As measured, NaBF4 (Cmcm) has a = 6.842, b = 6.272, c = 6.795 Å (293 K, synchrotron powder XRD, on the paper's own axes). GGA-PBEsol predicts that ferruccite (NaBF₄) in #63 has a lattice parameter a of 6.864 Å, a unit-cell edge length b of 6.193 Å and a cell parameter along the c axis of 6.870 Å.

Experimentally, BaEr2ZnO5 (Pnma) has a = 12.298, b = 5.694, c = 7.045 Å (powder X-ray Rietveld refinement, on the paper's own axes). PBE0 predicts that BaEr₂ZnO₅ in #62 has a lattice parameter a of 12.219 Å, a unit-cell edge length b of 5.657 Å and a cell parameter along the c axis of 7.015 Å.

When RbTiO(PO4) (Pna21) is measured, a = 12.995, b = 6.518, c = 10.582 Å (diffraction, on the paper's own axes). HSE gives KTP-type RbTiO(PO₄) a lattice parameter a of 12.990 Å, a unit-cell edge length b of 6.524 Å and a cell parameter along the c axis of 10.548 Å.

Experimentally, ZrZn2 (Fd-3m) has a = 7.396 Å (cubic, X-ray diffraction). PBE+D3 predicts that C15 ZrZn2 in Fd-3m has a lattice parameter a of 7.291 Å.